Compound, Symmetry, Method, Atomic volume [A^3/atom], measured
ReNaO4, I4_1/a, r²SCAN, 14, -
IrLa2O6, P4_2/mnm, r²SCAN, 15, -
baddeleyite-type ScOF, -, PBE0, 11, volume = 11.46 Å³/atom (diffraction)
Cd3PI3, Pm, r²SCANh, 37, -
VBi3O7, P-1, r²SCAN+rVV10, 15, -
NdBa2SbO6, R-3, HSE, 16, NdBa2SbO6 (Fm-3m): volume = 15.59 Å³/atom (diffraction)
Er2Sn2O7, Fd-3m, r²SCAN, 13, -
Sb2SeS2, Pnma, HSE06+D3, 26, -
alpha-Al2O3, -, r²SCANh, 8, volume = 8.48 Å³/atom (diffraction)
MnLaSbO6, P312, r²SCAN, 13, -
Ga2Ge2O7, C2/c, r²SCAN, 12, -
Cu9SrGe4, I4/mcm, r²SCAN, 14, volume = 14.55 Å³/atom (diffraction)
Ge3TeSe2, P3m1, r²SCANh, 25, -
Cu2Pt5Ge, Cmmm, r²SCAN, 14, -
Cd5HgO6, C2/m, r²SCAN, 13, -
AlAcO3, Pm-3m, r²SCAN, 12, -
NiScGe, Pnma, r²SCAN, 15, -
luzonite-type AlGa3As4, -, r²SCAN+rVV10, 23, -
ZnLi6Cl8, Fm-3m, HSE, 18, -
Ge2Se, Cmcm, optB86b-vdW, 25, -
Al5Ti4, I4/mmm, r²SCAN, 16, -
ThCaN2, R-3m, r²SCANh, 17, -
SiTe, Cmc2_1, optB86b-vdW, 28, -
ZnCdSe2, P-4m2, HSE, 26, -